DFT results

Task: estimate the DFT (r2SCAN) result for cubic CsRbNaAlH₆ (F-43m, no. 216).
Answer: volume 15.1 Å³/atom

Task: estimate the DFT (r2SCAN) result for monoclinic Ir₂CoNi (C2/m, no. 12) (remark: without LO-TO splitting).
Answer: highest zone-center phonon 262 cm-1

Task: estimate the WC result for tetragonal CuZr₂As₃ (P-4m2, no. 115).
Answer: formation energy -0.77 eV/atom

Q: What does DFT (PBEsol) give for rhombohedral ZnSiN₂ (R-3m, no. 166) (under 6 GPa)?
A: The lattice constant a is 2.801 Å, the lattice constant c is 14.77 Å, the density is 6.029 g/cm³, the mean distance to the nearest neighbour is 1.972 Å, the shortest distance from N to its first shell of neighbours is 1.905 Å and the longest distance from N to its first shell of neighbours is 1.905 Å.

Task: estimate the DFT (PBEsol) result for orthorhombic SnPb₃STe₃ (Pmm2, no. 25).
Answer: volume 31.4 Å³/atom

Q: What does MS-B86bl give for trigonal Co₂GaGe₂ (P-3m1, no. 164)?
A: The formation energy is -0.24 eV/atom.

Q: What does PET-OMat-S (machine-learned potential) give for AgAlS2 (P63/mmc)?
A: The formation energy is -0.73 eV/atom.

Task: estimate the hybrid DFT (HSE06) result for orthorhombic NbIrZn (Cmcm, no. 63).
Answer: calculated band gap 0.00 eV

Task: estimate the DFT (PBEsol) result for tetragonal MgNbCo₂ (P4/mmm, no. 123).
Answer: transverse speed of sound in a polycrystal 2.937 km/s and elastic Debye temperature 405.7 K

Q: What does hybrid DFT (HSE06) give for monoclinic MgZn₄Se₄Te (Cm, no. 8)?
A: The calculated band gap is 2.17 eV.

Task: estimate the HLE16 result for triclinic ZnCdSn₂P₃As (P1, no. 1) (biaxially strained by +2% in the (001) plane, cell otherwise fixed).
Answer: calculated band gap 0.62 eV

Task: estimate the DFT (PBEsol) result for tetragonal Pb₄MgS₃Se₂ (I4mm, no. 107) (in the Pb₄CdS₃Se₂ lattice) (remark: without LO-TO splitting).
Answer: highest zone-center phonon 263 cm-1

Task: estimate the rVV10 result for SnS2 (R-3m) (+0.8% biaxial strain in the (0001) plane) (remark: without LO-TO splitting).
Answer: highest zone-center phonon 324 cm-1
As measured, unstrained SnS2 (P-3m1) has a highest zone-centre phonon of 339 cm⁻¹ (single crystal, room-temperature far-infrared reflectivity).

Q: What does DFT (PBEsol) give for hexagonal CaCdOS (P6₃mc, no. 186)?
A: The volume is 19.1 Å³/atom.

Q: What does DFT-LDA give for Sc5Co4Cu (P4/mmm) (remark: doubtful: it includes the strain energy of another functional's geometry)?
A: The formation energy is -0.38 eV/atom.

Task: estimate the DFT (r2SCAN) result for rhombohedral Pb₃Sn₂SeTe₄ (R-3m, no. 166) (remark: without LO-TO splitting).
Answer: highest zone-center phonon 136 cm-1

Q: What does DFT (r2SCAN) give for tetragonal SrCaSb (I4/mmm, no. 139)?
A: The volume is 34.6 Å³/atom.

Q: What does DFT (PBEsol) give for orthorhombic RbZnI₃ (Cmc2₁, no. 36) (remark: doubtful)?
A: The hole mass (harmonic mean over directions) is 1.439 m_e.

Q: What does rev-vdW-DF2 give for tetragonal NaTlS (P4/nmm, no. 129) (remark: doubtful)?
A: The hole mass (harmonic mean over directions) is 0.676 m_e.

Task: estimate the SCAN result for tetragonal YScGa (P4/nmm, no. 129) (in the YScSn lattice).
Answer: density of states within about 0.2 eV of the Fermi level 1.176 states/eV per atom

Task: estimate the AM05 result for CaSiGeO5 (C2/c) (remark: doubtful).
Answer: hole mass (harmonic mean over directions) 2.985 m_e

Task: estimate the hybrid DFT (HSE06) result for BaMgCu2P2 (P-3m1).
Answer: formation energy -0.71 eV/atom

Q: What does WC give for rhombohedral Al₄P₂AsSb (R3m, no. 160)?
A: The calculated band gap is 0.19 eV.

Q: What does HSE06+D3(BJ) give for monoclinic GeAsSe (C2/m, no. 12)?
A: The volume is 23.1 Å³/atom.
As measured, GeAsSe (Pnna) has a volume of 24.94 Å³/atom (diffraction).

Task: estimate the rVV10 result for rhombohedral Si₃Te₄ (R-3m, no. 166) (remark: without LO-TO splitting).
Answer: highest zone-center phonon 292 cm-1

Q: What does DFT (r2SCAN) give for LiTlZrF6 (P312)?
A: The lowest optical phonon at the zone centre (negative if imaginary) is 49.18 cm⁻¹.

Q: What does hybrid DFT (HSE06) give for monoclinic SrZn₂InSi (C2, no. 5)?
A: The density of states within about 0.4 eV of the Fermi level is 0.191 states/eV per atom and the highest zone-centre vibration of the computed cell is 318.1 cm⁻¹.

Q: What does r2SCAN+SOC give for TaCo2Al (Fm-3m)?
A: The density of states within about 0.2 eV of the Fermi level is 0.206 states/eV per atom, the largest spin moment on one atom is 1.163 μB and the largest orbital moment on one atom, in size is 0.047 μB.
When it is measured, the ordered moment is 0.75 μB (for Co).

Q: What does hybrid DFT (HSE06) give for InGaS2Se (Cm) (+0.75% biaxial strain in the (001) plane)?
A: The longest distance from S to its first shell of neighbours is 2.524 Å and the strain normal to the (001) plane is -0.556 %.

Task: estimate the DFT-LDA result for tetragonal HfTiAu₂ (P4mm, no. 99).
Answer: density of states within about 0.2 eV of the Fermi level 0.507 states/eV per atom and mean Fermi velocity 4.470 10⁵ m/s

Q: What does hybrid DFT (HSE06) give for orthorhombic TiTaGe₂ (Pmmm, no. 47)?
A: The density of states within about 0.2 eV of the Fermi level is 0.414 states/eV per atom and the mean Fermi velocity is 6.260 10⁵ m/s.

Task: estimate the DFT (r2SCAN) result for triclinic Ta₈ZrNb (P-1, no. 2).
Answer: volume 18.5 Å³/atom